Computed values

We ran DFT (LDA) on a MnFe4PtNi2(010) slab (space group Cm, no. 8) (5.4 Å thick layer) and found that its net spin moment is 2.04 μ_B/atom.
When the (100) surface of URu2Si2 (space group I4/mmm) (8.2 Å film) is calculated with DFT (r2SCAN) (remark: not the ground state), the net spin moment is 0.55 μ_B/atom.
We ran hybrid DFT (HSE06) on GdCd2 (space group P6/mmm, no. 191) and found that its net spin moment is 2.56 μ_B/atom.
When a Mg6MnGa2(10-10) slab (space group P-62m, no. 189) (6.9 Å thick layer) is calculated with vdW-DF-cx (remark: not the ground state), the net spin moment is 0.41 μ_B/atom.
We ran hybrid DFT (HSE06) on Fe2Rh6B (space group Fm-3m, no. 225) and found that its net spin moment is 1.09 μ_B/atom.
When a Ti3FeIr2(110) slab (space group P4/mmm, no. 123) (8.2 Å thick layer) is calculated with r²SCAN+rVV10 (remark: doubtful), the net spin moment is 0.19 μ_B/atom.
We ran DFT-PBEsol on a CrIr4(001) slab (space group I4/m, no. 87) (5.7 Å thick layer) and found that its net spin moment is 0.28 μ_B/atom.
When a (100) film of LaVO3 (about 8 Å thick) is calculated with hybrid DFT (HSE06) (remark: not the ground state), the net spin moment is 0.40 μ_B/atom.
We ran hybrid DFT (HSE06) on a (101) film of Zr3Fe2Au (about 9 Å thick (on the ordered crystal's own axes), with Ru for the outermost Fe) and found that its net spin moment is 0.20 μ_B/atom.
When a VIrGa(10-10) slab (space group P-62m, no. 189) (6.2 Å thick layer) is calculated with r²SCAN+rVV10, the net spin moment is 0.56 μ_B/atom.
We ran DFT (LDA) on rhombohedral CrCl3 and found that its net spin moment is 0.75 μ_B/atom. Experiment gives it a saturation moment per atom of 0.75 μB (rhombohedral low-temperature phase, in a saturating field, 2 K, magnetization).
We ran r²SCAN+rVV10 on an IrIn2BiO8(010) slab (space group Cmmm, no. 65) (10.4 Å thick layer) (remark: not the ground state) and found that its net spin moment is 0.17 μ_B/atom.
We ran hybrid DFT (HSE06) on a Pt4Ni(110) slab (space group I4/m, no. 87) (8.6 Å thick layer) and found that its net spin moment is 0.62 μ_B/atom.
We ran HSE12s on an IrRh2Co4(100) slab (space group C2/m, no. 12) (4.2 Å thick layer) and found that its net spin moment is 1.63 μ_B/atom.
When HfV (space group Pm-3m, no. 221) is calculated with hybrid DFT (HSE06), the net spin moment is 1.50 μ_B/atom.
We ran hybrid DFT (HSE06) on a Cs2MnCl6(110) slab (space group Fm-3m, no. 225) (3.6 Å thick layer) and found that its net spin moment is 0.33 μ_B/atom.
We ran DFT (r2SCAN) on Cr2AsPS8 (space group Cm, no. 8) and found that its net spin moment is 0.50 μ_B/atom.
When a Sc4AgCu(110) slab (space group P4/mmm, no. 123) (4.6 Å thick layer) is calculated with DFT-PBEsol, the net spin moment is 0.00 μ_B/atom.
We ran PBEsol+SOC on a NdZnAsO(100) slab (space group P4/nmm, no. 129) (4.0 Å thick layer) and found that its net spin moment is 0.77 μ_B/atom.
When a HfNbTi2O8(010) slab (space group Cmmm, no. 65) (10.0 Å thick layer) is calculated with DFT-PBEsol, the net spin moment is 0.05 μ_B/atom.
We ran HSEsol on a FeIrCo4(110) slab (space group Pmmm, no. 47) (6.2 Å thick layer) (remark: not the ground state) and found that its net spin moment is 1.93 μ_B/atom.
We ran optPBE-vdW on MnRhIrSi (space group F-43m, no. 216) and found that its net spin moment is 1.20 μ_B/atom.
When W3FeS4 (space group P-1, no. 2) is calculated with DFT (r2SCAN), the net spin moment is 0.50 μ_B/atom.
When a Co3Zn(10-10) slab (space group R-3m, no. 166) (4.3 Å thick layer) is calculated with HSEsol, the net spin moment is 1.40 μ_B/atom.
When a Pt4Ni3Ga(100) slab (space group I4/mmm, no. 139) (9.6 Å thick layer) is calculated with DFT-PBEsol, the net spin moment is 0.30 μ_B/atom.
When a (110) film of Rh4Pt5 (about 12 Å thick ({100} on the underlying cubic axes), with Ni for the outermost Pt) is calculated with DFT (r2SCAN), the net spin moment is 0.78 μ_B/atom.
We ran hybrid DFT (HSE06) on a FeIr2(100) slab (space group C2/m, no. 12) (4.7 Å thick layer) (remark: not the ground state) and found that its net spin moment is 1.35 μ_B/atom.
When Ba3IrO7 (space group P4/mbm, no. 127) is calculated with DFT (LDA), the net spin moment is 0.05 μ_B/atom.
When a (11-20) slab of CoCu2Al (around 8 angstroms thick, outermost aluminum swapped out for titanium) is calculated with DFT-PBEsol, the net spin moment is 0.13 μ_B/atom.
We ran DFT-PBEsol on the (11-20) surface of FeCo6Pd (space group P3m1) (5.0 Å film) and found that its net spin moment is 1.71 μ_B/atom.
We ran DFT (r2SCAN) on a (10-10) slab of Ba2TiMnSe6 (around 12 Å in thickness) (remark: not the ground state) and found that its net spin moment is 0.29 μ_B/atom.
We ran optPBE-vdW on a (010) slab of Y3FeAg (roughly 8 angstroms thick, using the ordered phase's crystallographic axes, outermost silver atoms replaced by gold) and found that its net spin moment is 0.02 μ_B/atom.